Crystal & Symmetry & System & Theory & Remark & Result & experiment \\
\hline
tetragonal MgRbSb & P4/nmm, #129 & - & PBEsol+D3(BJ) & - & Debye temperature derived from elastic moduli 189.1 K & - \\
Ag5PS4Cl2 & Amm2 & - & MACE-MPA-0 (machine-learned potential) & - & ΔH_f -0.3 eV per atom & - \\
AgCuZnGeTe4 & I-4 & +2% biaxial strain in the (001) plane & DFT (PBEsol) & - & volume 28 Å³ per atom & - \\
trigonal PbS₂Zn & P3m1, #156 & - & r2SCAN meta-GGA & - & crystal density 5.334 g/cm^3; mean distance to the closest neighbouring atom 2.461 Å; a-axis lattice constant 3.898 Å; c-axis lattice parameter 7.964 Å; average distance from the Zn site to its 4 nearest neighbors 2.366 Å & - \\
orthorhombic Al₆ScY₂Zn₆ & Fmmm, #69 & +2.4% strain along the [001] axis, no transverse cell relaxation & r2SCAN meta-GGA & - & D(E) averaged from about 0.4 eV below to about 0.4 eV above E_F 0.273 states/eV per atom; strain-induced change in total energy 5.209 meV atom⁻¹; uniaxial stress (+ tensile, − compressive) 3.569 GPa & - \\
Sn4Si7C & Pm & - & optB88-vdW & - & D(E) averaged from about 0.4 eV below to about 0.4 eV above E_F 0.139 states/eV per atom & - \\
tetragonal AlAuOSe & P4/nmm, #129 & - & HSE06 hybrid DFT & - & calculated bandgap 0.0 eV & - \\
LaBi3Mo4N12 & C2 & - & optB88-vdW & - & calculated bandgap 1.2 eV & - \\
CuZr2Sb3 & P-4m2 & -1% biaxial strain in the (001) plane & SevenNet-l3i5 (machine-learned potential) & - & strain-induced change in total energy 1.581 meV atom⁻¹; mean in-plane stress (negative in compression) -1.204 GPa & - \\
tetragonal GeHf₂Si₂ & P4/mbm, #127 & - & PET-OMat-S (machine-learned potential) & - & volume 18 Å³ per atom & - \\
C14H14N4O4 & P-1 & at 1 GPa & RS-DDH & - & calculated minimum direct band gap 4.414 eV & - \\
tetragonal CoNiPb₂Zr₂ & P4̄m2, #115 & - & HSE06 hybrid DFT & - & ΔH_f -0.4 eV per atom & - \\
tetragonal AsBa₂Cu₂F₂Sb & P4mm, #99 & - & DFT (PBEsol) & - & crystal density 6.319 g/cm^3; mean distance to the closest neighbouring atom 2.542 Å; a-axis lattice constant 4.294 Å; c-axis lattice parameter 9.070 Å; average distance from the Cu site to its 8 nearest neighbors 2.773 Å & - \\
Ga2AlAs2P & P3m1 & - & HSE06 hybrid DFT & - & calculated minimum direct band gap 1.601 eV; direction-averaged hole mass m_h (harmonic mean) 0.240 mₑ & - \\
tetragonal O₂Se₂Sr₂Zr & I4/mmm, #139 & fixed Sr₂ZrO₂S₂ cell & DFT (PBEsol) & - & calculated bandgap 1.5 eV & - \\
trigonal GePtS₂Te₂ & P3̄m1, #164 & - & DFT-LDA & - & D(E) averaged from about 0.2 eV below to about 0.2 eV above E_F 0.594 states/eV per atom & - \\
Pd2CuSn & P4/mmm & - & DFT (PBEsol) & - & volume 15 Å³ per atom & - \\
trigonal PtS₁₀Sn₂V₂ & P3̄m1, #164 & - & DFT (PBEsol) & - & total magnetic moment per atom 0.1 μB per atom & - \\
trigonal CHf₂ & P3̄m1, #164 & - & DFT (PBEsol) & - & D(E) averaged from about 0.2 eV below to about 0.2 eV above E_F 0.654 states/eV per atom; Fermi velocity averaged over the Fermi surface 3.361 10⁵ m/s; modulus of rigidity (Hill average) 69.82 GPa; Young's modulus E in the Hill approximation 179.9 GPa; C11 323.1 GPa; C12 51.41 GPa & - \\
tetragonal ordered In₀.₅Ga₀.₅Sb & P4/mmm, #123 & - & PET-OMat-S (machine-learned potential) & - & volume 27 Å³ per atom & - \\
trigonal CoIrRu₄ & P3m1, #156 & -2.4% [112̄0] uniaxial strain & DFT-LDA & - & D(E) averaged from about 0.2 eV below to about 0.2 eV above E_F 0.887 states/eV per atom; spin polarization P close to the Fermi level -3.07 %; maximum local spin moment 1.271 μ_B & - \\
monoclinic CdGeNSr₂ & P2₁/m, #11 & - & HSE06 hybrid DFT & - & Debye temperature derived from elastic moduli 270.2 K & - \\
trigonal BaCd₂P₂ & P3̄m1, #164 & +3% equibiaxial strain in (112̄0) & PET-OMAD-S (machine-learned potential) & without LO-TO splitting & highest-frequency Γ mode without LO–TO splitting 243 cm-1 & unstrained BaCd2P2 (P-3m1): highest zone-centre phonon 262 cm⁻¹ (powder, Raman) \\
NaLaNi6O8 & R-3 & - & r2SCAN meta-GGA & - & maximum local spin moment 0.090 μ_B & - \\
monoclinic Fe₂IrPt₃Rh₃ & Cm, #8 & +1% equibiaxial strain in (010) & DFT (PBEsol) & not the ground state & a-axis lattice constant 8.525 Å; b lattice parameter 3.778 Å; c-axis lattice parameter 8.116 Å; crystal density 16.00 g/cm^3; mean distance to the closest neighbouring atom 2.663 Å; minimum first-shell distance around Rh 2.649 Å & - \\
tetragonal Ni₂ScZn & P4/mmm, #123 & - & PET-OMat-S (machine-learned potential) & - & bulk modulus K 122 GPa & - \\
Pb4GeSe2Te3 & I4mm & - & DFT (PBEsol) & without LO-TO splitting & highest-frequency Γ mode without LO–TO splitting 136 cm-1 & - \\
BaMoPO6 & P312 & - & PBEsol+SOC & - & maximum local spin moment 0.778 μ_B; maximum magnitude of the site-projected orbital moment 0.005 μ_B & - \\
Ga4BPAs4 & Imm2 & -1% biaxial strain in the (100) plane & HSE06 hybrid DFT & - & calculated minimum direct band gap 1.005 eV; strain-induced change in total energy 2.515 meV atom⁻¹; mean in-plane stress (negative in compression) -1.979 GPa & - \\
B3 BeTe & - & +2.4% [110] uniaxial strain & DFT-LDA & - & volume 22 Å³ per atom & - \\
orthorhombic HgPb₃Se₂Te₂ & Amm2, #38 & - & r2SCAN meta-GGA & - & strong optical absorption onset E_onset at 10 μm⁻¹ 1.440 eV; reflectance (589 nm) 50.77 %; refractive index at 589 nm 4.854; 589 nm extinction coefficient 2.275; refractive index at 193 nm 1.288; 193 nm extinction coefficient 1.562 & - \\
triclinic AsIn₃Te₄Zn & P1, #1 & P1 ordered phase, 39% dissimilar pairs & DFT (PBEsol) & - & volume 32 Å³ per atom & - \\